Calculated properties

Compound  Symmetry  Case  Theory  Cell volume per atom [Å³ per atom]  experiment
2H-carborundum  -  (0001)-plane biaxial strain: +0.75%  CHGNet 0.3.0 (machine-learned potential)  11  unstrained SiC (P63mc): volume 10.34 Å³/atom (diffraction)
ZrW3TiC5  R3m  pressurized to 6 GPa  PBEsol  10  -
Ni2PBr  P3m1  -  PBE  18  -
HfNi2Si2  I4/mmm  -2.4% biaxial strain in the (001) plane  PET-OMAD-S (machine-learned potential)  13  -